compound & symmetry & case & theory & result & experiment \\
\hline
Janus SnSSe & - & -0.75% isotropic strain within the (0001) plane & PBE+D3(BJ) & length of lattice vector a 3.726 Å; c-axis lattice parameter 5.951 Å; crystallographic density D$_x$ 5.332 g/cm³; mean NN distance 2.635 Å; d$_{min}$(Se–first shell) 2.693 Å; maximum distance from Se to its first-shell neighbors 2.693 Å & - \\
LuScO$_3$ & P3m1, No. 156 & -2% [1$\bar{1}$00] uniaxial strain & GGA-PBEsol & length of lattice vector a 3.418 Å; c-axis lattice parameter 5.607 Å; crystallographic density D$_x$ 7.696 g/cm³; mean NN distance 2.124 Å; d$_{min}$(Sc–first shell) 2.041 Å; maximum distance from Sc to its first-shell neighbors 2.101 Å & - \\
MoW$_2$Si$_4$Ge$_2$ & C2, No. 5 & - & GGA-PBE & length of lattice vector a 4.684 Å; b 8.151 Å; c-axis lattice parameter 6.700 Å; crystallographic density D$_x$ 9.364 g/cm³; mean NN distance 2.587 Å; lattice parameter β (conventional cell) 90.20 deg & - \\
CdSiSe2 & P-6m2 & -1% uniaxial strain along [0001] & rev-vdW-DF2 & length of lattice vector a 4.409 Å; c-axis lattice parameter 12.44 Å; crystallographic density D$_x$ 4.732 g/cm³; mean NN distance 2.524 Å; d$_{min}$(Cd–first shell) 2.716 Å; maximum distance from Cd to its first-shell neighbors 2.764 Å & - \\
Bi$_2$In$_2$ScAs & P$\bar{6}$m2, No. 187 & - & PBE+D3(BJ) & length of lattice vector a 4.663 Å; c-axis lattice parameter 11.04 Å; crystallographic density D$_x$ 6.130 g/cm³; mean NN distance 2.744 Å & - \\
TeMoO$_6$ & Amm2, No. 38 & under 6 GPa pressure & GGA-PBE & length of lattice vector a 7.484 Å; b 5.384 Å; c-axis lattice parameter 5.408 Å; crystallographic density D$_x$ 4.871 g/cm³; mean NN distance 1.836 Å; mean distance d$_{avg}$ of the 6 nearest atoms from the Te site 1.902 Å & - \\
HfSn3S7Se & P3m1 & at 3 GPa & PBE+D3(BJ) & length of lattice vector a 3.629 Å; c-axis lattice parameter 22.16 Å; crystallographic density D$_x$ 5.507 g/cm³; mean NN distance 2.564 Å; d$_{min}$(Sn–first shell) 2.561 Å; maximum distance from Sn to its first-shell neighbors 2.661 Å & - \\
TiRh2CuAl8 & Cmmm & -1.5% uniaxial strain along [001] & GGA-PBE & length of lattice vector a 5.489 Å; b 8.865 Å; c-axis lattice parameter 8.684 Å; crystallographic density D$_x$ 4.190 g/cm³; mean NN distance 2.574 Å; d$_{min}$(Rh–first shell) 2.547 Å & - \\
ordered In$_{0.5}$Ga$_{0.5}$Te & I222, No. 23 & +1% isotropic strain within the (100) plane & GGA-PBE & length of lattice vector a 6.955 Å; b 8.456 Å; c-axis lattice parameter 8.543 Å; crystallographic density D$_x$ 5.814 g/cm³; mean NN distance 2.906 Å; d$_{min}$(In–first shell) 2.841 Å & - \\
Pb$_2$Cs$_2$Cl$_3$Br$_3$ & P$\bar{4}$m2, No. 115 & under 1 GPa pressure & GGA-PBEsol & length of lattice vector a 5.672 Å; c-axis lattice parameter 11.37 Å; crystallographic density D$_x$ 4.660 g/cm³; mean NN distance 3.047 Å; d$_{min}$(Cl–first shell) 2.761 Å; maximum distance from Cl to its first-shell neighbors 2.837 Å & - \\
BaS & P63/mmc & +2.4% uniaxial strain along [1-100] & GGA-PBEsol & length of lattice vector a 4.444 Å; c-axis lattice parameter 7.654 Å; crystallographic density D$_x$ 4.372 g/cm³; mean NN distance 3.179 Å; d$_{min}$(S–first shell) 3.179 Å; maximum distance from S to its first-shell neighbors 3.194 Å & unstrained BaS (Fm-3m): density = 4200 kg/m³ (298 K) \\
ordered W$_{0.5}$Mo$_{0.5}$PAs & Cm & +2% strain applied along the [001] axis & GGA-PBEsol & length of lattice vector a 11.38 Å; b 3.173 Å; c-axis lattice parameter 5.231 Å; crystallographic density D$_x$ 8.640 g/cm³; mean NN distance 2.363 Å; d$_{min}$(W–first shell) 2.465 Å & - \\
LaFeO3 & R-3c & - & GGA-PBEsol & length of lattice vector a 5.438 Å; c-axis lattice parameter 13.09 Å; crystallographic density D$_x$ 7.215 g/cm³; mean NN distance 2.035 Å; d$_{min}$(O–first shell) 1.930 Å; maximum distance from O to its first-shell neighbors 1.930 Å & LaFeO3 (orthorhombic perovskite, Pbnm setting, Pnma): density = 6.656 g/cm³ (X-ray density) \\
Cs2CuNbSe4 & Fddd & at 0.5 GPa & GGA-PBEsol & length of lattice vector a 5.706 Å; b 14.26 Å; c-axis lattice parameter 24.83 Å; crystallographic density D$_x$ 4.853 g/cm³; mean NN distance 2.709 Å; d$_{min}$(Se–first shell) 2.407 Å & Cs2CuNbSe4 (Fddd): a = 5.804, b = 14.486, c = 25.418 Å (293 K, diffraction, on the paper's own axes) \\
Al$_2$PBr & R$\bar{3}$m, No. 166 & under 1.5 GPa pressure & GGA-PBE & length of lattice vector a 3.748 Å; c-axis lattice parameter 19.86 Å; crystallographic density D$_x$ 3.398 g/cm³; mean NN distance 2.630 Å; d$_{min}$(Al–first shell) 2.521 Å; maximum distance from Al to its first-shell neighbors 2.521 Å & - \\
Si$_2$C$_3$ & Imma, No. 74 & under 9 GPa pressure & GGA-PBEsol & length of lattice vector a 2.549 Å; b 2.881 Å; c-axis lattice parameter 24.27 Å; crystallographic density D$_x$ 3.435 g/cm³; mean NN distance 1.668 Å; d$_{min}$(C–first shell) 1.511 Å & - \\
rhombohedral aluminium carbide & - & - & GGA-PBEsol & length of lattice vector a 3.339 Å; c-axis lattice parameter 24.99 Å; crystallographic density D$_x$ 2.973 g/cm³; mean NN distance 1.966 Å; d$_{min}$(C–first shell) 1.920 Å; maximum distance from C to its first-shell neighbors 2.170 Å & a = 3.338, c = 25.117 Å (D7_1), density = 2.95 g/cm³ (D71) \\
Hf8Al4CN3 & P-3m1 & +3% biaxial strain in the (0001) plane & GGA-PBEsol & length of lattice vector a 3.282 Å; c-axis lattice parameter 27.80 Å; crystallographic density D$_x$ 10.18 g/cm³; mean NN distance 2.424 Å; d$_{min}$(Hf–first shell) 2.247 Å; maximum distance from Hf to its first-shell neighbors 2.262 Å & - \\
PrCr₉Ge₄ & I4/mcm, No. 140 & - & GGA-PBE & length of lattice vector a 8.170 Å; c-axis lattice parameter 12.01 Å & - \\
ordered GaTe$_{0.25}$Se$_{0.25}$S$_{0.5}$ & P3m1 & (0001) in-plane biaxial strain of +0.8% & PBE+D3(BJ) & length of lattice vector a 3.807 Å; c-axis lattice parameter 31.32 Å; crystallographic density D$_x$ 4.643 g/cm³; mean NN distance 2.456 Å; d$_{min}$(S–first shell) 2.413 Å; maximum distance from S to its first-shell neighbors 2.414 Å & - \\
Sn$_2$S$_2$SeTe & P3m1, No. 156 & -1% [0001] uniaxial strain & PBE+D3(BJ) & length of lattice vector a 3.802 Å; c-axis lattice parameter 23.95 Å; crystallographic density D$_x$ 5.627 g/cm³; mean NN distance 2.699 Å; d$_{min}$(Sn–first shell) 2.619 Å; maximum distance from Sn to its first-shell neighbors 2.932 Å & - \\
HfTiGe2 & Amm2 & - & GGA-PBEsol & length of lattice vector a 7.459 Å; b 3.800 Å; c-axis lattice parameter 4.774 Å; crystallographic density D$_x$ 9.121 g/cm³; mean NN distance 2.635 Å; d$_{min}$(Ti–first shell) 2.602 Å & - \\
ordered Mg$_{0.5}$Cd$_{0.5}$S & R$\bar{3}$m, No. 166 & -1.6% [11$\bar{2}$0] uniaxial strain & GGA-PBE & length of lattice vector a 3.794 Å; c-axis lattice parameter 18.69 Å; crystallographic density D$_x$ 4.338 g/cm³; mean NN distance 2.645 Å; d$_{min}$(Cd–first shell) 2.723 Å; maximum distance from Cd to its first-shell neighbors 2.743 Å & - \\
SnZn$_3$MgO$_6$ & R3m, No. 160 & -0.5% [1$\bar{1}$00] uniaxial strain & GGA-PBE & length of lattice vector a 3.373 Å; c-axis lattice parameter 41.06 Å; crystallographic density D$_x$ 5.340 g/cm³; mean NN distance 2.021 Å; d$_{min}$(Zn–first shell) 2.007 Å; maximum distance from Zn to its first-shell neighbors 2.296 Å & - \\